[HSE] ordered AlSe0.5S0.5 [P-6m2], neutral Se antisite on the S site (Se(S)), 32-atom simulation cell: theoretical largest eigenvalue gap in the neighborhood of the Fermi level = 1.845 eV, theoretical energy gap between occupied and unoccupied states = 1.845 eV
[GGA-PBEsol] galena (PbS): theoretical largest eigenvalue gap in the neighborhood of the Fermi level = 0.427 eV, theoretical energy gap between occupied and unoccupied states = 0.427 eV [expt.: band gap 0.41 eV (cubic, 298 K)]
[r2SCAN+D3(BJ)-ATM] InGaSSe [P3m1], neutral missing In atom (V(In)) (next to 1 Ga and 3 S), 32-atom simulation cell: theoretical largest eigenvalue gap in the neighborhood of the Fermi level = 0.876 eV, theoretical energy gap between occupied and unoccupied states = 0.000 eV
[HSE06@PBE] gallium aluminum arsenide Ga5AlAs6 [P3m1]: theoretical largest eigenvalue gap in the neighborhood of the Fermi level = 1.262 eV, theoretical energy gap between occupied and unoccupied states = 1.262 eV
[DFT-LDA] Pb2SeTe [R-3m], Cl substituting for Se, 1 in 7: theoretical largest eigenvalue gap in the neighborhood of the Fermi level = 0.526 eV, theoretical energy gap between occupied and unoccupied states = 0.000 eV [expt.: undoped PbSe0.5Te0.5 (alloy, Fm-3m): band gap 0.3 eV (300 K, optical gap)]
[GGA-PBEsol] aluminum antimonide AlSb [P3m1], Sn-on-Sb substitution (Sn(Sb)), 1-in-18 doping, with -0.75% equibiaxial strain parallel to (0001): theoretical largest eigenvalue gap in the neighborhood of the Fermi level = 0.936 eV, theoretical energy gap between occupied and unoccupied states = 0.000 eV [expt.: undoped AlSb (phase not stated): band gap 1.6 eV (indirect, approximate absorption edge, optical absorption)]
[GGA-PBEsol] CdSnF6 [R-3]: theoretical largest eigenvalue gap in the neighborhood of the Fermi level = 3.926 eV, theoretical energy gap between occupied and unoccupied states = 3.926 eV
[GGA-PBEsol] ordered Ge0.25Si0.75O2 [Immm]: theoretical largest eigenvalue gap in the neighborhood of the Fermi level = 3.499 eV, theoretical energy gap between occupied and unoccupied states = 3.499 eV
[GGA-PBEsol] potassium magnesium phosphide KMgP [Cmme], with -4.5% equibiaxial strain parallel to (110) in the ordered crystal's frame: theoretical largest eigenvalue gap in the neighborhood of the Fermi level = 1.898 eV, theoretical energy gap between occupied and unoccupied states = 1.898 eV
[GGA-PBE] CdHgZn2Se2S2 [Pm]: theoretical largest eigenvalue gap in the neighborhood of the Fermi level = 0.502 eV, theoretical energy gap between occupied and unoccupied states = 0.502 eV
[HSE] SnGeSi2O8 [Cmmm], neutral missing Si atom (V(Si)), 24-atom simulation cell: theoretical largest eigenvalue gap in the neighborhood of the Fermi level = 2.274 eV, theoretical energy gap between occupied and unoccupied states = 0.450 eV, cell spin magnetic moment = 4 Bohr magnetons, highest spin magnetic moment among all atomic sites = 0.682 Bohr magnetons
[GGA-PBE] aluminum oxide Al2O3 [R3m]: theoretical largest eigenvalue gap in the neighborhood of the Fermi level = 4.336 eV, theoretical energy gap between occupied and unoccupied states = 4.336 eV [expt.: Al2O3 (α, R-3c): band gap 8.8 eV (direct)]
[PW91] Sc2InGaO6 [P-3m1], neutral Ga-on-Sc antisite, 30-atom cell: theoretical largest eigenvalue gap in the neighborhood of the Fermi level = 2.153 eV, theoretical energy gap between occupied and unoccupied states = 2.153 eV
[HSE] WSSe, sheet: theoretical largest eigenvalue gap in the neighborhood of the Fermi level = 2.253 eV, theoretical energy gap between occupied and unoccupied states = 2.253 eV
[HSE] copper indium gallium oxide Cu2InGaO4 [P-3m1], Hg-on-In substitution (Hg(In)), 1 in every 4 substituted: theoretical largest eigenvalue gap in the neighborhood of the Fermi level = 1.179 eV, theoretical energy gap between occupied and unoccupied states = 0.000 eV, cell spin magnetic moment = 0.998 Bohr magnetons, highest spin magnetic moment among all atomic sites = 0.121 Bohr magnetons
[HSE06@PBE] sodium bismuth niobium oxide Na2BiNbO6 [R3]: theoretical largest eigenvalue gap in the neighborhood of the Fermi level = 2.702 eV, theoretical energy gap between occupied and unoccupied states = 2.702 eV
[r2SCAN0] HfTiSi2O8 [I-4m2], neutral Ti-on-Si antisite (site 1 of 2), 36-atom cell: theoretical largest eigenvalue gap in the neighborhood of the Fermi level = 5.258 eV, theoretical energy gap between occupied and unoccupied states = 5.258 eV
[HSE] Cd4ZnS3Se2 [R3m], Al substituting for Cd (site 2 of 4), 8.33% Al: theoretical largest eigenvalue gap in the neighborhood of the Fermi level = 1.301 eV, theoretical energy gap between occupied and unoccupied states = 0.000 eV
[GGA-PBEsol] ordered Ga0.25Al0.75As [R3m], Cd-on-Al substitution (Cd(Al)) (site 3 of 3), 1 in every 12 substituted (remark: doubtful): theoretical largest eigenvalue gap in the neighborhood of the Fermi level = 0.863 eV [expt.: undoped Ga0.25Al0.75As (alloy, F-43m): band gap 2.0 eV (300 K, indirect, Schottky barrier photoresponse)]
[HSE03] wurtzite ZnTe [P63mc], Mg substituting for Zn, under +0.8% of biaxial strain in the (0001) plane, 1 in 18: theoretical largest eigenvalue gap in the neighborhood of the Fermi level = 1.851 eV, theoretical energy gap between occupied and unoccupied states = 1.851 eV [expt.: ZnTe (P63mc): band gap 2.3 eV (nanostructure, micro-photoluminescence of single nanowires at room temperature)]
[LAK] strontium palladium oxide Sr2PdO3 [Immm], Au-on-Pd substitution (Au(Pd)), 1 in every 5 substituted (remark: doubtful): theoretical largest eigenvalue gap in the neighborhood of the Fermi level = 0.263 eV
[PBE0@PBE] ordered GaSe0.75S0.25 [P3m1], neutral Se antisite on the S site (Se(S)), 32-atom simulation cell: theoretical largest eigenvalue gap in the neighborhood of the Fermi level = 2.345 eV, theoretical energy gap between occupied and unoccupied states = 2.345 eV
[PBE+D3] B1 NaCl, S-on-Cl substitution (S(Cl)), 1 in every 16 substituted: theoretical largest eigenvalue gap in the neighborhood of the Fermi level = 4.184 eV, theoretical energy gap between occupied and unoccupied states = 0.000 eV [expt.: undoped NaCl (cubic, Fm-3m): band gap 8.8 eV]
[GGA-PBE] gallium aluminum arsenide Ga2AlAs3 [I-4m2], Ge-on-Al substitution (Ge(Al)), 1 in every 5 substituted: theoretical largest eigenvalue gap in the neighborhood of the Fermi level = 0.350 eV, theoretical energy gap between occupied and unoccupied states = 0.000 eV